compound, space group, case, theory, remark, highest Γ-point phonon frequency [1/cm], measured
manganese cobalt germanide (Mn2CoGe), F-43m, uniaxial strain ε = +1.5% along [001], CHGNet 0.3.0 (machine-learned potential), without LO-TO splitting, 158, -
calcium thorium fluoride (CaThF6), Fm-3m, -, r2SCAN, without LO-TO splitting, 573, -
Mg-Nb-Co compound MgNbCo2, P4/mmm, cell parameters taken from MgNbPt2, HSE06, without LO-TO splitting, 232, -
BiBrCa4Te2, I4/mmm, under an applied pressure of 1.5 GPa, MACE-MPA-0 (machine-learned potential), without LO-TO splitting, 182, -
wolframite NiO4W, -, -, PBEsol, not the ground state; without LO-TO splitting, 829, "highest zone-centre phonon 892 cm⁻¹ (monoclinic wolframite, single crystal, 300 K, polarized Raman scattering)"
Ti2TaMo2, R-3m, -, MACE-MPA-0 (machine-learned potential), without LO-TO splitting, 235, -
Zr-W-Rh compound Zr2WRh, P4/mmm, -, vdW-DF-cx, without LO-TO splitting, 242, -
LaFBr2, P63/mmc, -0.75% uniaxial strain along [11-20], rVV10, without LO-TO splitting, 308, -